First-principles data

Li2Ga (Cmcm) (+1% biaxial strain in the (010) plane) was studied in PBEsol, where its density of states within about 0.2 eV of the Fermi level equals 0.244 states/eV per atom, its energy relative to the unstrained cell equals 0.528 meV/atom and its mean in-plane stress, positive in tension equals 0.582 GPa.

SbFeO3 (R3c) (spins ferromagnetic) was studied in LDA, where its density of states within about 0.2 eV of the Fermi level equals 0.788 states/eV per atom, its spin polarisation near the Fermi level equals -59.26 % and its largest spin moment on one atom equals 1.975 μB.

PtTi3Si4 (Pm) (+2% biaxial strain in the (001) plane) was studied in PBE, where its density of states within about 0.2 eV of the Fermi level equals 0.676 states/eV per atom.

Within r2SCAN, delta′-NbN (P63/mmc) is found to have a density of states within about 0.2 eV of the Fermi level of 0.174 states/eV per atom, a mean Fermi velocity of 4.574 10⁵ m/s, a shear modulus (Hill average) of 212.9 GPa, a Young's modulus (Hill average) of 526.7 GPa, an elastic constant C11 of 617.1 GPa and an elastic constant C12 of 223.3 GPa. As measured, NbN (hexagonal epsilon, P63/mmc) has a shear modulus of 201 GPa (ceramic, 300 K, ultrasonic measurements). As measured, NbN (ε, hexagonal, P63/mmc) has a Young's modulus of 483.4 GPa.

FeSi-type AlPt (at 12 GPa) was studied in rSCAN (remark: doubtful), where its density of states within about 0.2 eV of the Fermi level equals 0.140 states/eV per atom.

Within r2SCAN, Al2Ti5C3 MAX phase (+3% biaxial strain in the (0001) plane) is found to have a density of states within about 0.2 eV of the Fermi level of 0.295 states/eV per atom, an energy relative to the unstrained cell of 27.24 meV/atom and a mean in-plane stress, positive in tension of 10.65 GPa.

ordered Si0.5Ge0.25Sn0.25 (P3m1) (+1.6% uniaxial strain along [11-20], other dimensions held) was studied in LDA, where its density of states within about 0.2 eV of the Fermi level equals 0.066 states/eV per atom.

WPtS2Se2 (C2/m) was studied in revTPSS, where its density of states within about 0.2 eV of the Fermi level equals 0.445 states/eV per atom.